DFT results

* NiHf6Te2 (P31m, No. 157), substitutional Se on the Te site (Se_Te), 1/6 substitution: optB88-vdW mean density of states in a window of roughly ±0.4 eV centred on EF 0.637 states/eV per atom
* FeBi2F8 (C2/m), (100) surface, 9.3 Å film: r²SCAN CBM depth below vacuum 2.72 eV
* NiCdRb2F6 (Fm-3m, No. 225): B1WC (remark: not the ground state) calculated energy gap 4.53 eV
* Sn2Zn2LaMg2, (11-20)-oriented film, approximately 9 Å thick, indexed in the ordered unit cell, with Cd on the outermost Mg sites: PBEsol average nearest-neighbor distance 2.860 angstrom, thickness excluding van der Waals radii 7.851 angstrom, nearest-neighbor distance between a substituted site and the rest of the film 2.786 angstrom
* ZrSiO4 (I41/amd): LDA calculated widest DOS gap near the Fermi level EF 4.533 eV, calculated energy gap between occupied and unoccupied states 4.533 eV [measured: band gap 7.1 eV (estimate from synchrotron-excited luminescence spectra)]
* FeRhS4 (P21/c): PBEsol lowest Γ-point phonon frequency excluding acoustic modes (imaginary reported as negative) 143.3 cm-1
* rhombohedral CuScO2, substitutional Rh on the Cu site (Rh_Cu), 1/13 substitution: PBEsol (remark: doubtful) total magnetization of the cell 1.978 μ_B, maximum site-projected spin moment 0.860 μ_B
* Ni2Y2O7 (Fd-3m, No. 227), neutral O vacancy defect (Vac_O) (next to 4 Y), supercell size: 44 atoms, reference: pure elements: r2SCAN+rVV10 formation enthalpy 5.15 eV
* SrS6 (C2/c, No. 15): OFR2 electron effective mass 1.19 mₑ
* double perovskite ReCoBa2O6, substitutional Tc on the Re site (Tc_Re), 1/4 substitution: r²SCAN (remark: not the ground state) maximum site-projected spin moment 2.696 μ_B
* Cu3AlIn2Se6 (C2): r2SCAN+D3(BJ) formation energy -0.46 eV/atom
* InAuZr (P6_3mc, No. 186): TM (remark: doubtful: it includes the strain energy of another functional's geometry) formation energy -0.46 eV/atom
* Al4AuPdY2 (Amm2, No. 38), neutral Y vacancy defect (Vac_Y) (next to 10 Al, 2 Au, 3 Pd and 2 Y), simulation box of 32 atoms: r²SCAN mean density of states in a window of roughly ±0.4 eV centred on EF 0.368 states/eV per atom
* RuY6Sb2 (P-62m, No. 189), (10-10) face, film thickness 7.0 Å: WC electron work function 2.39 eV
* MoW3S6Se2 (P-6m2, No. 187), neutral S self-interstitial (S_i), supercell size: 36 atoms, reference: pure elements: rVV10 formation enthalpy 1.24 eV
* Zn2IrCa (Cmcm, No. 63): PBEsol mean density of states in a window of roughly ±0.4 eV centred on EF 0.422 states/eV per atom, Voigt–Reuss–Hill shear modulus 23.89 GPa, isotropic Young's modulus in the Voigt–Reuss–Hill (VRH) scheme 62.14 GPa, highest Gamma-point phonon wavenumber of the calculated cell 215.6 cm-1, VRH Poisson's ratio 0.300, longitudinal wave velocity of the polycrystalline aggregate 3.175 km/s
* NiCo5Fe6, (10-10)-oriented film, roughly 10 Å in thickness, corresponding to a {211} face of the cubic parent: PBEsol mean density of states in a window of roughly ±0.2 eV centred on EF 0.884 states/eV per atom, degree of spin polarisation around EF -60.33 %, maximum site-projected spin moment 2.925 μ_B
* cristobalite-type GeO2 (P4_12_12, No. 92), (0 0 1) face, film thickness 9.0 Å: r2SCAN+D3(BJ) CBM depth below vacuum 5.58 eV
* BiSn3Te4 (R-3m, No. 166): HSE06 mean density of states in a window of roughly ±0.4 eV centred on EF 0.440 states/eV per atom
* VRh (Cmmm), (100) surface, 11.5 Å film: HISS (remark: doubtful: it includes the strain energy of another functional's geometry) surface formation energy 3.36 J/m²
* VSnS4 (P21/c), (001) surface, 12.4 Å film: r²SCAN net magnetization 0.25 μB per atom
* Au2Pd7Ta3 (I4/mmm, No. 139), substitutional Nb on the Ta site (Nb_Ta) (next to 12 Pd), 1/6 substitution: HSE06 mean density of states in a window of roughly ±0.4 eV centred on EF 0.383 states/eV per atom
* W2BiAgO8 (C2/m, No. 12), neutral W vacancy defect (Vac_W) (4-fold site), simulation box of 24 atoms: HSE06 calculated energy gap between occupied and unoccupied states 1.310 eV, total magnetization of the cell 2 μ_B, maximum site-projected spin moment 0.419 μ_B
* Cr5KS8 (C2/m, No. 12), neutral K self-interstitial (K_i), simulation box of 28 atoms: HISS (remark: not the ground state) calculated widest DOS gap near the Fermi level EF 1.532 eV, calculated energy gap between occupied and unoccupied states 0.452 eV, total magnetization of the cell 31 μ_B, maximum site-projected spin moment 3.386 μ_B